Simulation summary

- TiZn2Si in C2/m: HSE12+SOC average volume per atom 14.2 A^3/atom
- monoclinic PbSi3C3Sn in Pm: r²SCAN average volume per atom 16.0 A^3/atom
- trigonal Sn2TiS2Se4 in P-3m1, (0001) in-plane biaxial strain of -1.5%: MACE-MPA-0+D3(BJ) (machine-learned potential) average volume per atom 22.7 A^3/atom
- cubic Cu3Si in Pm-3m: PET-MAD-S 1.6 (machine-learned potential) average volume per atom 11.7 A^3/atom
- Li3BiTe4 in Cmmm: HSE06 average volume per atom 26.0 A^3/atom
- orthorhombic HfAl5 in Cmmm: r²SCAN average volume per atom 16.7 A^3/atom
- orthorhombic ordered Cs0.5K0.5S in Imm2: PBEsol average volume per atom 36.8 A^3/atom
- orthorhombic ordered RhCd0.5Mg1.5 in Cmmm: LDA average volume per atom 15.6 A^3/atom
- cubic Cu3N in Pm-3m, (001) in-plane biaxial strain of +1.5%: PET-OMat-S (machine-learned potential) average volume per atom 14.2 A^3/atom; vs experiment: unstrained Cu3N (Pm-3m): volume 13.87 Å³/atom (diffraction)
- tetragonal SrRuP in P4/nmm: GAM average volume per atom 23.8 A^3/atom
- tetragonal AgCu5 in P4/mmm, +0.75% [110] uniaxial strain: WC average volume per atom 12.2 A^3/atom
- triclinic SnPbCl4 in P-1: r²SCAN average volume per atom 30.0 A^3/atom
- Mg2PtGaO6 in R3: LDA average volume per atom 9.9 A^3/atom
- rhombohedral CdAlSbS in R3m: MACE-MPA-0 (machine-learned potential) average volume per atom 27.9 A^3/atom
- ZrTe in P-6m2: LDA average volume per atom 22.9 A^3/atom; vs experiment: volume 23.68 Å³/atom (diffraction)
- wurtzite BP in P6_3mc: LDA average volume per atom 11.3 A^3/atom; vs experiment: BP (F-43m): volume 11.68 Å³/atom (diffraction)
- trigonal SrCa2F6 in P-31m, (0001) in-plane biaxial strain of +1.6%: PET-OMat-S (machine-learned potential) average volume per atom 17.6 A^3/atom
- La2O2BrI in P4mm: rev-vdW-DF2 average volume per atom 23.7 A^3/atom
- cubic Y2ZnIn in Fm-3m, (110) in-plane biaxial strain of +1.5%: CHGNet 0.3.0 (machine-learned potential) average volume per atom 25.3 A^3/atom
- Ti3Co2Ir3 in P-62m, -3.6% uniaxial strain along [0001]: HISS average volume per atom 13.1 A^3/atom
- ZrMo3C4 in I4/mmm: r²SCAN average volume per atom 10.9 A^3/atom
- tetragonal Cu2GaBTe4 in I-4: HSE06 average volume per atom 24.6 A^3/atom
- orthorhombic Ca4MgTe4S in Immm: SevenNet-l3i5+D3(BJ) (machine-learned potential) average volume per atom 28.3 A^3/atom
- tetragonal Ba2Sr2Pd in P4/mmm: rMS-RPBEl average volume per atom 50.9 A^3/atom
- tetragonal Pd2AuZn3 in P4/mmm: LDA average volume per atom 13.8 A^3/atom
- trigonal Al6PSb5 in P3m1: PET-MAD-S 1.6 (machine-learned potential) average volume per atom 28.0 A^3/atom
- tetragonal RuIn3 in P4_2/mnm, +0.8% [110] uniaxial strain: rMS-RPBEl average volume per atom 22.6 A^3/atom
- delta-AuSn: LAK average volume per atom 25.1 A^3/atom; vs experiment: volume 22.35 Å³/atom (diffraction)
- CuSiSO2 in Pmc21, at 4 GPa: r2SCAN+D3(BJ) average volume per atom 12.9 A^3/atom
- HfO2 in Pca21, -1% biaxial strain in the (100) plane: PBEsol average volume per atom 10.9 A^3/atom; vs experiment: unstrained HfO2 (P21/c): volume 11.53 Å³/atom (diffraction)
- GaAlN2 in P4/nmm, at 2 GPa: r2SCAN+D3(BJ) average volume per atom 8.8 A^3/atom
- Cd2Zn3S3Se2 in Imm2, +1% biaxial strain in the (010) plane: PBEsol average volume per atom 22.8 A^3/atom